According to LDA, a sheet of rhombohedral I6 Sb1 Y1 (space group R3) (number of layers: 2) has an ionization potential of 6.4 eV. According to PBEsol, a neutral Se antisite on the S site in a sheet of S1 Se1 W1 (36-atom host supercell) (remark: doubtful) has an ionization potential of 5.8 eV. At the PBE level, the (10-10) surface of w-BN (space group P63mc) (4.4 Å film) shows an ionization potential of 5.7 eV. At the r2SCAN level, the (001) surface of diamond-cubic Ge (space group Fd-3m) (13.0 Å film, hydrogen-capped) shows an ionization potential of 4.8 eV. At the PBE level, the (11-20) wurtzite beryllium selenide surface (film 7.3 angstroms in thickness) shows an ionization potential of 6.2 eV. At the PBE level, the (11-20) facet of trigonal LaYO3 (lanthanum yttrium oxide) (space group P3m1) (film 5.7 angstroms in thickness) shows an ionization potential of 3.8 eV. According to PBE, the (1 0 0) facet of stishovite (silica) (space group P4_2/mnm) (film 8.5 angstroms in thickness) has an ionization potential of 8.6 eV. When SiO2 (amorphous) is measured, the ionisation energy is 9.4 eV. According to HSE06, a sheet of Ga1 In1 S1 Se1 (remark: doubtful) has an ionization potential of 6.8 eV. At the PBE+D2 level, a sheet of orthorhombic Cl1 Ge1 P1 Sn1 (space group Pmn2_1) (1 monolayer) shows an ionization potential of 5.6 eV. At the PBEsol level, the (010) surface of GaAlN2 (space group Cm) (7.9 Å film) shows an ionization potential of 5.8 eV. According to LDA, a sheet of AlS (aluminum monosulfide) has an ionization potential of 6.3 eV. According to PBEsol, the (1 0 0) tetragonal Li1 Rb1 S1 surface (space group P4/nmm) (film 13.1 angstroms in thickness) has an ionization potential of 3.8 eV. According to LDA, a sheet of hexagonal GeC (germanium carbide) (space group P-6m2) (number of layers: 3) has an ionization potential of 5.2 eV. At the HSE06@PBE level, the (1 0 0) tetragonal O4 Si1 Sn1 surface (space group P-42_1m) (film 6.8 angstroms in thickness) shows an ionization potential of 9.1 eV. At the rSCAN level, the (110) surface of zinc-blende GaP (space group F-43m) (7.7 Å film) shows an ionization potential of 5.7 eV. In the lab, it shows an ionisation energy of 5.95 eV ((110) face). According to r2SCAN, the (0 1 0) monoclinic Sb4 Se1 Te5 surface (space group C2/m) (film 4.2 angstroms in thickness) has an ionization potential of 5.0 eV. At the HSE06 level, a sheet of monoclinic Bi1 Cl4 Li1 (space group C2/m) (number of layers: 2) shows an ionization potential of 8.2 eV. At the PBE+D3 level, the (001) surface of MgO (space group Fm-3m) (12.6 Å film) shows an ionization potential of 5.1 eV. As measured, MgO (Fm-3m) has an ionisation energy of 6.7 eV (MIES). According to HSE06@PBE, a sheet of tetradymite-type Bi2Se2Te (number of layers: 2) has an ionization potential of 5.7 eV. At the LDA level, a sheet of monoclinic Hf1 Pt1 S4 (space group P2/m) (number of layers: 2) shows an ionization potential of 6.3 eV. At the PBE level, the (1 1 0) zinc-blende SiGe surface (d_slab = 7.9 Å, hydrogen termination) shows an ionization potential of 4.5 eV. At the HSE06 level, the (11-20) rhombohedral Al4 As3 Ga1 Sb2 surface (space group R3m) (film 6.2 angstroms in thickness) shows an ionization potential of 5.5 eV. At the PBEsol level, the (1 0 0) facet of tetragonal ZrO2 (zirconia) (space group P4_2/nmc) (film 10.8 angstroms in thickness) shows an ionization potential of 5.8 eV. According to AM05, the (1 0 0) monoclinic Cu1 Nb1 O3 surface (space group C2/m) (film 7.6 angstroms in thickness) has an ionization potential of 5.8 eV.